Calculated properties

crystal & symmetry & system & experiment & functional & calculated E$_g$ [eV] \\
\hline
TiHfCN & P4/mmm & +0.75% biaxial strain in the (001) plane & - & WC & 0.00 \\
Ag2CuNbO4 & P-6m2 & - & - & LAK & 0.00 \\
CuTaO3 & R-3c & - & band gap = 2.23 eV (powder, diffuse reflectance) & PBE+U & 1.14 \\
Y2HfTiO7 & Cm & -1% biaxial strain in the (010) plane & - & GW (G0W0@PBE) & 6.03 \\
sphalerite-type CdTe & - & - & band gap = 1.45 eV (bulk) & GGA-PBEsol & 0.47 \\
CdZn$_3$S$_4$ & P3m1 & ε$_{biax}$ = +1% in the (0001) plane & Cd0.25Zn0.75S (alloy, P63mc): band gap = 3.2 eV (film, optical absorption) & HSE06 & 2.83 \\
SiSn & Pmma & +0.75% biaxial strain in the (001) plane & - & r²SCAN & 0.00 \\
zinc-blende GaAs & F$\bar{4}$3m & - & band gap = 1.42 eV (zincblende, 297 K, earlier measurement quoted from literature) & GGA-PBEsol & 0.43 \\
willemite-II Si$_3$N$_4$ & - & - & Si3N4 (amorphous): band gap = 5.0 eV (stoichiometric) & HSE06@PBE & 5.54 \\
BiPb$_2$NbO$_6$ & Pmm2 & - & - & GGA-PBEsol & 1.38 \\
MgCd$_2$STe$_2$ & Imm2 & - & - & HSE06@PBE & 1.56 \\
cassiterite (SnO$_2$) & - & ε$_{biax}$ = +0.8% in the (001) plane & unstrained SnO2 (rutile, P42/mnm): band gap = 3.7 eV (0 K) & HSE06@PBE & 2.64 \\
CuSnO$_2$ & P4mm & ε$_{biax}$ = -1.2% in the (001) plane & - & r²SCAN+D3(BJ) & 0.00 \\
AlWNb & Imm2 & at 16 GPa & - & GGA-PBE & 0.00 \\
Sc$_2$InAlO$_6$ & R3 & - & - & HSE06 & 5.45 \\
Hf$_2$SnGeO$_8$ & Immm & at 5 GPa & - & HSE06@PBE & 3.96 \\